Computed values

PBEsol+D3 run on InBN2 (P-4m2), +1.5% biaxial strain in the (110) plane finished: calculated minimum direct band gap = 0.634 eV
HSE06+D3(BJ) run on ordered SbSeI0.75Cl0.25 (Cm) finished: calculated minimum direct band gap = 1.131 eV
MS-PBEl run on Zn3PI3 (Pm) finished: calculated minimum direct band gap = 2.347 eV
r2SCAN+D3(BJ) run on BaCsAs (P4/nmm) finished: calculated minimum direct band gap = 1.123 eV
vdW-DF-C09 run on ScYO4 (Cm), at 6 GPa finished: calculated minimum direct band gap = 3.536 eV
HSE run on CdIn2SiO6 (R-3) finished: calculated minimum direct band gap = 2.997 eV
AM05 run on B1 aluminum nitride, +2.4% shear strain between [110] and [001] finished: calculated minimum direct band gap = 5.474 eV; vs measured: AlN (F-43m): smallest direct gap 5.93 eV (film, spectroscopic ellipsometry)
revM06 run on Ca2Sc2O5 (C2/m) finished: calculated minimum direct band gap = 7.151 eV
HSE run on ordered AlAs0.2Sb0.8 (R3m), +2% uniaxial strain along [1-100] finished: calculated minimum direct band gap = 0.976 eV, strain energy = 3.106 meV atom⁻¹, σ (uniaxial, tension positive) = 1.781 GPa
HSE run on BiLiRb2 (Cmcm) finished: calculated minimum direct band gap = 0.992 eV
r²SCAN run on InB4NP4 (R3m) finished: calculated minimum direct band gap = 0.966 eV
HSE run on ordered MgSe0.75Te0.25 (Cm), +1% uniaxial strain along [010] finished: calculated minimum direct band gap = 2.979 eV
HSE run on GaIn5P4Sb2 (C222), +1% uniaxial strain along [010] finished: calculated minimum direct band gap = 0.625 eV, strain energy = 0.506 meV atom⁻¹, σ (uniaxial, tension positive) = 0.594 GPa
PBEsol+D3(BJ) run on Zn3NCl2I (Pm) finished: calculated minimum direct band gap = 1.447 eV
CAM-B3LYP run on CdHg2Zn2Se5 (I-4m2), -2% biaxial strain in the (001) plane finished: calculated minimum direct band gap = 3.217 eV, strain energy = 4.327 meV atom⁻¹, mean in-plane normal stress in the tension-positive convention = -1.313 GPa
HSE run on Al3AsSb2 (P-4m2), on the lattice of Ga3AsSb2 finished: calculated minimum direct band gap = 1.399 eV